Computed values

Ga3AlAsP2Sb (Cm) / DFT (PBEsol) / average volume per atom: 23.1 Å3/atom
Zn₂Sn₂GeO₈ (C2/m) / DFT (PBEsol) / average volume per atom: 13.0 Å3/atom
SnSiO4 (Cmmm) / DFT (PBEsol) / average volume per atom: 10.0 Å3/atom
orthorhombic TiPd martensite / DFT (PBE) / average volume per atom: 15.8 Å3/atom; vs experiment: TiPd (Pm-3m): volume 16.08 Å³/atom (diffraction)
Ba₂CuO₃ (Immm) / DFT (PBEsol) / average volume per atom: 16.7 Å3/atom
RuIrO₄ (Cmmm) / SevenNet-0 (machine-learned potential) / average volume per atom: 10.9 Å3/atom
Sr₂TiTaO₆ (P4/mmm) / MACE-MPA-0 (machine-learned potential) / average volume per atom: 12.9 Å3/atom
InGa3P2As2 (P1) / PBE+D3(BJ) / average volume per atom: 23.0 Å3/atom
V₂ON (P4/mmm) / PBEsol+U / average volume per atom: 8.7 Å3/atom
cassiterite (tin dioxide) / PBE+D3 / average volume per atom: 12.7 Å3/atom; vs experiment: volume 11.91 Å³/atom (diffraction)
Sb₂STe₂ (C2/m) / PET-MAD-S 1.6+D3(BJ) (machine-learned potential) / average volume per atom: 30.4 Å3/atom
CdMgZn₄O₆ (R3) / DFT (PBEsol) / average volume per atom: 12.5 Å3/atom